First-principles data

When La2Co2O3S2 (I4/mmm) is calculated with HSE (remark: not the ground state), the formation energy is -2.34 eV/atom.
When IBrCl2 (P-1) is calculated with r2SCAN+D3(BJ), the wavenumber of the lowest-lying optical phonon at the Brillouin zone centre (negative if imaginary) is 45.24 cm⁻¹.
We ran PBEsol+DMFT on HfFe5 (F-43m) and found that its calculated bandgap is 0.00 eV.
When ordered Ga0.75Al0.25Sb (Amm2) (+2.4% uniaxial strain along [001]) is calculated with HSE, the calculated bandgap is 0.75 eV.
We ran vdW-DF3-opt1 on Sb2Se2Te (R-3m) and found that its cell volume per atom is 28.3 A^3/atom. Measurements on Sb2Se2Te (R3m) find a volume of 28.79 Å³/atom (diffraction).
We ran r2SCAN-L on PbCu2O3 (Cmmm) and found that its calculated bandgap is 0.00 eV.
We ran GGA-PBEsol on NbW3 (Immm) and found that its bulk modulus is 288 GPa.
We ran PBEsol0 on ordered Mg0.75Zn0.25O (P3m1) (+2% uniaxial strain along [0001]) and found that its calculated minimum direct band gap is 4.388 eV.
We ran GGA-PBEsol on TaRu3 (P63/mmc) (remark: without LO-TO splitting) and found that its highest Γ-point phonon frequency is 232 cm⁻¹.
When Y2LiSb4 (P-4m2) (on the lattice of Y2ZnSb4) is calculated with GGA-PBEsol, the average DOS within approximately ±0.2 eV of the Fermi level is 0.349 states/eV per atom.
We ran PET-OMat-S (machine-learned potential) on ZrIr2Pd (P4/mmm) and found that its Hill shear modulus is 126.8 GPa, its E_VRH is 319.6 GPa, its single-crystal elastic constant C11 is 350.9 GPa, its single-crystal elastic constant C12 is 157.1 GPa, its single-crystal elastic constant C13 is 161.9 GPa and its single-crystal elastic constant C33 is 331.8 GPa.
We ran rVV10 on HfZrTiSe6 (P312) (at 2 GPa) and found that its wavenumber of the lowest-lying optical phonon at the Brillouin zone centre (negative if imaginary) is 61.62 cm⁻¹.